r²SCAN+rVV10 predicts that NiAs-type TiAs (P63/mmc) has a formation enthalpy of -1.1 eV atom⁻¹.
r²SCAN+rVV10 gives the (102) surface of AgCuI2 (I-42d, no. 122) an E_vac − E_VBM of 5.4 eV.
r²SCAN+rVV10 predicts that CuInTeS (I212121, no. 24) has a net magnetic moment μ of 0.0 μ_B/atom.
r²SCAN+rVV10 predicts that the (001) surface of Ga2AlPSe3 (Cm, no. 8) has a specific surface energy of 0.7 J/m².
PBEsol+DMFT at 600 K with a fixed double counting gives Fe6CoGe (R-3m, no. 166) a proportion of states on the magnetic ions at the poorer edge of the DMFT band gap, defined as 0 if the gap is absent or set by a broad band of 0.00 % and a mean long-time local moment on iron in dynamical mean-field theory of 1.80 μB.
hybrid DFT (HSE06) gives Sr5Mn5O13 (P4/m) a computed band gap E_g of 2.2 eV.
DFT (r2SCAN) gives Sc11Ru4 (Fm-3m, no. 225) a crystal density of 5.03 g/cm³, an energy above the lowest-energy combination of other phases of -6 meV per atom, a cohesive energy of 5.04 eV atom⁻¹ and a density of states at the Fermi level of 0.45 per eV per atom.
DFT (r2SCAN) gives SrCa3Hf4O12 (Pm, no. 6) a G of 99 GPa and a modulus of elasticity of 249 GPa.
DFT (r2SCAN) predicts that alpha-Ta5Si3 has a lowest Drude plasma frequency in any crystal direction of 3.91 eV, a largest principal plasma frequency of 4.02 eV, an ω_p,a of 3.91 eV, a Drude plasma frequency for E ∥ b of 3.91 eV, a plasma energy along the c direction of 4.02 eV and an rms electron velocity at the Fermi level of 5.35 10⁵ m/s.
r²SCAN+rVV10 predicts that CdAl4Sb4S (R3m, no. 160) has a G of 29 GPa and a modulus of elasticity of 74 GPa.
DFT (r2SCAN) gives CaNiGeN (P4/nmm, no. 129) a bulk elastic modulus of 116 GPa.
DFT (r2SCAN) predicts that the (221) surface of MnRh3 (Pm-3m, no. 221) has a specific surface energy of 2.2 J/m².
DFT (r2SCAN) predicts that the (001) surface of Ca2MoO5 (C2) has a specific surface energy of 0.6 J/m².
DFT (r2SCAN) gives the (101) surface of CuRh2O4 (I41/amd) an electron work function of 5.1 eV.
r²SCAN+rVV10 gives CaAgSb (P63/mmc, no. 194) a cell volume per atom of 25 Å^3/atom. Experimentally, CaAgSb (Pnma) has a volume of 24.75 Å³/atom (diffraction).
DFT (r2SCAN) predicts that the (001) surface of Ba4Zr3O10 (I4/mmm) has a specific surface energy of 0.6 J/m².
r²SCAN+rVV10 predicts that the (001) surface of ZnSiBi2 (I-42d, no. 122) has a specific surface energy of 0.6 J/m².
r²SCAN+U+rVV10 gives V6O5F19 (Cm, no. 8) a maximum local magnetic moment of 0.74 μB, a J_s of 0.00 T and a magnetic energy difference ΔE = E_other − E_FM (lowest-energy other order) of -3 meV per magnetic atom.
the RPA on a reaction (on r²SCAN's orbitals) predicts that MoP (P-6m2) has an average potential for lithium uptake down to 0.05 V in the random phase approximation of 0.63 V.
DFT (r2SCAN) gives Lu6WO12 (R-3, no. 148) a formation enthalpy of -3.6 eV atom⁻¹.
DFT (r2SCAN) predicts that CuO (P42/mmc, no. 131) has a G of 29.5 GPa and a modulus of elasticity of 84 GPa. In the lab, CuO (C2/c) shows a shear modulus of 47 GPa (polycrystal, measured elastic data extrapolated to full density) and a Young's modulus of 125 GPa (polycrystal, measured elastic data extrapolated to full density).
r²SCAN+U predicts that V6O11 (P-1) has a formation enthalpy of -2.5 eV atom⁻¹. Experiment gives it a formation enthalpy of -4099 kJ/mol (powder, 298.15 K, combustion calorimetry).
DFT (r2SCAN) gives SrCo2Al9 (P6/mmm, no. 191) a net magnetic moment μ of 0.0 μ_B/atom.
r²SCAN+rVV10 predicts that Y2NICl2 (C2/m) has a net magnetic moment μ of 0.0 μ_B/atom.